Q: What does r2SCAN meta-GGA give for Ba2SrTeO6 (space group Fm-3m)?
A: The minimum tellurium–oxygen bond distance d_min is 1.93 Å, the minimum strontium–oxygen bond distance d_min is 2.38 Å and the minimum barium–oxygen bond distance d_min is 3.05 Å.

Q: What does r2SCAN meta-GGA give for NaBiW2O8 (space group I-4, tetragonal)?
A: The absolute value of the nuclear quadrupole coupling constant of bismuth is 20.4 MHz and the highest NQR transition frequency for Bi is 3.40 MHz.

Task: estimate the r2SCAN meta-GGA result for VCr2B6 (space group P6/mmm).
Answer: DOS(EF) 0.27 per eV per atom

Task: estimate the HSE06 hybrid DFT result for BaBi2Nb2O9 (space group Cmc2_1, orthorhombic).
Answer: calculated smallest direct band-gap energy Eg,dir 3.67 eV, calculated band gap including spin-orbit coupling 3.63 eV and calculated minimum direct band gap with spin-orbit coupling 3.66 eV
In experiments on BaBi2Nb2O9 (I4/mmm), the band gap is 3.3 eV (powder, UV-visible absorption edge).